## Hf3ZrSi4S4 [I4mm]
RPBE results
atomic volume: 17 Å^3/atom

## HfZrTiGeO8 [No. 82]
DFT-LDA results
atomic volume: 10 Å^3/atom

## V12SnGeSi2 [No. 202]
GGA-PBEsol results
atomic volume: 13 Å^3/atom

## anti-CdI2-type tantalum hemicarbide
GGA-PBE results
atomic volume: 14 Å^3/atom
experimental value: volume 13.77 Å³/atom (293 K, diffraction)

## pseudocubic cadmium indium selenide
GGA-PBE results
atomic volume: 30 Å^3/atom

## BaNiS2 (barium nickel sulfide) [No. 129]
PET-OMAD-S (machine-learned potential) results
atomic volume: 21 Å^3/atom
experimental value: volume 21.82 Å³/atom (diffraction)

## Nb2CrMnP2 (niobium chromium manganese phosphide) [No. 31]
GGA-PBEsol results
atomic volume: 13 Å^3/atom

## delta-titanium hydride
PET-OMAD-S (machine-learned potential) results
atomic volume: 7 Å^3/atom
experimental value: volume 7.42 Å³/atom (diffraction)

## AlIn3As4 (aluminum indium arsenide) [No. 215]
DFT-LDA results
atomic volume: 26 Å^3/atom

## SrSiN2 [No. 14]
GGA-PBEsol results
atomic volume: 14 Å^3/atom
experimental value: volume 13.71 Å³/atom (150 K, diffraction)

## intermetallic CoAgCu2Al6 [No. 156]
PET-OMat-S (machine-learned potential) results
atomic volume: 15 Å^3/atom

## TiSnS4 (titanium tin sulfide) [No. 22]
PET-OMAD-S (machine-learned potential) results
atomic volume: 24 Å^3/atom